First-principles data

Rh8ZnSi3 (Pm) by r2SCAN meta-GGA -> volume 13.2 Å³/atom
ZnHgO2 (I-42d) by r2SCAN+rVV10 -> volume 14.2 Å³/atom
Ru2B3 (R-3m) by r2SCAN meta-GGA -> volume 9.4 Å³/atom [experiment: Ru2B3 (P63/mmc): volume 9.36 Å³/atom (diffraction)]
magnesium tetraphosphide (P21/c) by r2SCAN+rVV10 -> volume 19.5 Å³/atom [experiment: volume 19.46 Å³/atom (diffraction)]
CsB2C12 (P6/m) by r2SCAN meta-GGA -> volume 16.0 Å³/atom
Sc2CaSe3 (P-3m1) by r2SCAN meta-GGA -> volume 22.0 Å³/atom
MnFeN2 (P-4m2) by r2SCAN meta-GGA -> volume 10.8 Å³/atom
SnZnSe3 (C2221) by r2SCAN+rVV10 -> volume 26.6 Å³/atom
Ti3SnN (Cmcm) by r2SCAN meta-GGA -> volume 14.9 Å³/atom
VNiBiPbO6 (R3) by r2SCAN+U -> volume 12.0 Å³/atom
RuFePb2O6 (I4mm) by HSE06 hybrid DFT -> volume 13.0 Å³/atom
Ti3PtN (Pm-3m) by r2SCAN meta-GGA -> volume 13.6 Å³/atom